Computed values

tetragonal V5W2Cr (space group #139) was studied in WC, where its calculated band-gap energy equals 0.00 eV.
Within HSE06, Fe6Mg2SnPb3 (space group Imm2) (at 9 GPa) is found to have a calculated band-gap energy of 0.00 eV.
Within r²SCAN+rVV10, tetragonal Ru2CuAl4 (space group #139) is found to have a calculated band-gap energy of 0.00 eV.
tetragonal Ce3Ni2B2N3 (space group #139) ((001)-plane biaxial strain: +1%) was studied in HISS, where its calculated band-gap energy equals 0.00 eV.
La4Ti3O12 (space group R-3) (-0.8% biaxial strain in the (0001) plane) was studied in PBEsol, where its calculated band-gap energy equals 3.02 eV. In experiments on unstrained La4Ti3O12 (R-3), the band gap is 3.95 eV (powder, diffuse reflectance onset).
Within HSE06, Ir2GeSi (space group P4/nmm) is found to have a calculated band-gap energy of 0.00 eV.
Within LDA, hexagonal W2Cu (space group #194) is found to have a calculated band-gap energy of 0.00 eV.
Within B3PW91, high-temperature hexagonal BaAl2O4 is found to have a calculated band-gap energy of 5.97 eV. In the lab, BaAl2O4 (P63) shows a band gap of 5.8 eV (approximate).
hexagonal LuZnGe (space group #194) was studied in HSE06 (remark: doubtful: it relaxed to a cell whose proportions differ from the given one's by over 8%), where its calculated band-gap energy equals 0.00 eV.
hexagonal LaGdNi4Ga2 (space group #187) was studied in HSE06, where its calculated band-gap energy equals 0.00 eV.
Within revTPSS, tetragonal NaLaTi2O6 (space group #123) (+1.6% [110] uniaxial strain) is found to have a calculated band-gap energy of 2.01 eV.
Within r2SCAN, triclinic Ca2LaRuO6 (space group #2) is found to have a calculated band-gap energy of 0.97 eV.
triclinic C4H10N4O2 (space group #2) was studied in HSE06+D3, where its calculated band-gap energy equals 6.37 eV.
Within HSE06, monoclinic Ag2HgSiSTe3 (space group #8) is found to have a calculated band-gap energy of 1.08 eV.
tetragonal FeCoNi4Zn2C2 (space group #139) was studied in HSE06, where its calculated band-gap energy equals 0.00 eV.
Within HSE06, tetragonal Li2MnCl4 (space group #121) (biaxially strained by +2.4% in the (001) plane, cell otherwise fixed) is found to have a calculated band-gap energy of 5.68 eV.
tetragonal Ba4Sb2S (space group #139) was studied in PBEsol, where its calculated band-gap energy equals 0.57 eV.
Within TM, orthorhombic AgAuAl (space group #38) is found to have a calculated band-gap energy of 0.00 eV.
triclinic C6H8B2O4 (space group #2) ((010)-plane biaxial strain: -1.2%) was studied in r²SCAN+D3(BJ), where its calculated band-gap energy equals 3.39 eV.
Within PBEsol+D3(BJ), C5H9NO6S (space group P-1) (+1.5% uniaxial strain along [001]) is found to have a calculated band-gap energy of 3.05 eV.
In (space group I4/mmm) was studied in PBEsol, where its calculated band-gap energy equals 0.00 eV. Experimentally, In (I4/mmm) has a band gap of 0 eV (a metal, no gap).
Within HSE06, tetragonal SrSnO3 is found to have a calculated band-gap energy of 3.53 eV. In experiments on SrSnO3 (Pnma), the band gap is 4.16 eV.
hexagonal ZrP (space group #194) (keeping the NpP lattice) was studied in TM, where its calculated band-gap energy equals 0.00 eV.
BaCu2O3 (space group Cmmm) (-1% biaxial strain in the (001) plane) was studied in PBEsol, where its calculated band-gap energy equals 0.00 eV.